## As₅GaIn₄ [R3m]
WC results
calculated Eg: 0.00 eV
experiment: Ga0.2In0.8As (alloy, F-43m): band gap 0.51 eV (film, 300 K, direct; epitaxial single crystal on (100) GaAs, n = 1e17-1e18 cm-3, electroreflectance)

## HfO₆SnSr₂ [P4/mmm]
PBEsol results
atomic volume: 13.6 Å^3/atom

## MoN₆Ti₂V₃ [P3m1], external pressure of 10 GPa
GFN1-xTB (tight binding) results
remark: doubtful: it relaxed to a cell whose proportions differ from the given one's by over 8%
atomic volume: 8.0 Å^3/atom

## HgTe [P6₃/mmc]
PET-OMat-S (machine-learned potential) results
energy relative to the P3221 phase: 91.27 meV per atom

## GaScN2 [P3m1]
MACE-MPA-0 (machine-learned potential) results
energy relative to the P6̄m2 phase: -38.58 meV per atom

## Cr₃P [I4̄], +1% equibiaxial strain in (001)
PBE results
remark: doubtful
lattice parameter a: 9.180 Å
unit-cell edge length c: 4.454 Å
density: 6.618 g cm⁻³
average nearest-neighbor distance ⟨dNN⟩: 2.312 Å
shortest Cr–X distance (X in the first shell): 2.303 Å
longest Cr bond length in the first coordination shell: 2.904 Å
experiment: unstrained Cr3P (Fe3P type, I-4): a = 9.144, c = 4.567 Å; unstrained Cr3P (I-4): density 6.51 g/cm³ (X-ray)

## Hf₂N₅TiZr₂ [I4mm], +2.4% [001]/[110] shear strain
PBE results
electronic density of states near the Fermi level (within about 0.2 eV): 0.349 states/eV per atom

## Hf₄S₅Se₂Te [Cm]
PET-MAD-S 1.6 (machine-learned potential) results
lowest zone-center optical phonon frequency (negative if imaginary): 54.07 1/cm

## CoGe₂Ni [Pmc2₁], -2% equibiaxial strain in (100)
PBE results
atomic volume: 13.3 Å^3/atom

## Ru2Cl3Br3 [Pm], -0.5% biaxial strain in the (001) plane
PBE+D3(BJ) results
longest Ru bond length in the first coordination shell: 2.496 Å
out-of-plane strain ε⊥ for the (001) orientation: 0.323 %

## NaBa2LaTi4O12 [P-42m], on the lattice of NaPb2LaTi4O12
r2SCAN results
calculated Eg: 2.20 eV

## calcite CaCO3 [R-3c], +0.75% shear strain between [1-100] and [0001]
PBE results
calculated minimum vertical band gap: 5.138 eV

## M'-LuTaO4 [P2/c], +1% uniaxial strain along [010]
r2SCAN results
electron effective mass: 2.10 m0

## NiO [P4/nmm], on the lattice of SnO
vdW-DF2 results
magnetic moment per atom: 0.68 μ_B/atom

## GeHf₅N₈ [I4̄], -2% equibiaxial strain in (001)
PET-OMat-S (machine-learned potential) results
atomic volume: 14.7 Å^3/atom

## AgSe₂Tl [I4₁/amd]
PET-OMat-S (machine-learned potential) results
lowest zone-center optical phonon frequency (negative if imaginary): 27.51 1/cm

## MoN₂V [P3̄m1], -1.5% equibiaxial strain in (0001)
PBEsol results
out-of-plane strain ε⊥ for the (0001) orientation: 0.721 %

## CdCuTe₃Zn [Imm2], [010] axis strained uniaxially by +1%
PBEsol results
electronic density of states near the Fermi level (within about 0.2 eV): 0.442 states/eV per atom
strain energy Es: 0.342 meV per atom
axial stress under uniaxial loading (tensile positive): 0.386 GPa

## B₄CoCrNi₂ [Pm], +0.75% equibiaxial strain in (001)
PBE results
atomic volume: 8.1 Å^3/atom

## Mn₂Sb₂Te₅ [P3̄m1], opposite spins on successive (101̄1) layers
rev-vdW-DF2 results
density: 6.402 g cm⁻³
average nearest-neighbor distance ⟨dNN⟩: 2.929 Å

## antifluorite Mg2Ge [Fm-3m]
SevenNet-0 (machine-learned potential) results
atomic volume: 22.0 Å^3/atom

## Cu2InAlO4 [P-3m1], +0.8% biaxial strain in the (0001) plane
RPBE results
remark: doubtful
directionally averaged hole effective mass (harmonic mean): 3.238 m0

## Se₇TeW₄ [Cm], -2.4% equibiaxial strain in (100)
LDA results
directionally averaged hole effective mass (harmonic mean): 0.584 m0

## SbSe₅Ta [I4mm]
PBEsol results
atomic volume: 44.7 Å^3/atom

## BiF3 [Pnma], -1.5% biaxial strain in the (001) plane
PET-OMAD-S (machine-learned potential) results
atomic volume: 14.0 Å^3/atom
experiment: unstrained BiF3 (Fm-3m): volume 12.09 Å³/atom (295 K, diffraction)

## wurtzite SZn, starting prototype: wurtzite
MACE-MPA-0 (machine-learned potential) results
K0: 68 GPa
experiment: bulk modulus 76.4 GPa (single crystal)

## In2GaSbAs4 [I-4]
PET-OMAD-S (machine-learned potential) results
elastic constant C11: 52.93 GPa
elastic constant C12: 45.27 GPa
elastic constant C13: 43.67 GPa
elastic constant C33: 62.51 GPa
elastic constant C44: -43.72 GPa

## rutile O₂W [P4₂/mnm]
r2SCAN results
electronic density of states near the Fermi level (within about 0.2 eV): 0.284 states/eV per atom

## zinc-blende AlAs [F-43m]
GFN1-xTB (tight binding) results
K0: 66 GPa
experiment: bulk modulus 77 GPa (zincblende)

## HfO₄Zr [P2₁]
PET-OMAD-S (machine-learned potential) results
atomic volume: 11.1 Å^3/atom

## Hf3ZrO8 [Pmm2], +2.25% biaxial strain in the (100) plane
PBEsol results
atomic volume: 11.2 Å^3/atom

## CoSi₂ [P6/mmm]
PBEsol results
E_f: 0.24 eV/atom
experiment: CoSi2 (Fm-3m): formation enthalpy -24.6 kcal/mol (298 K)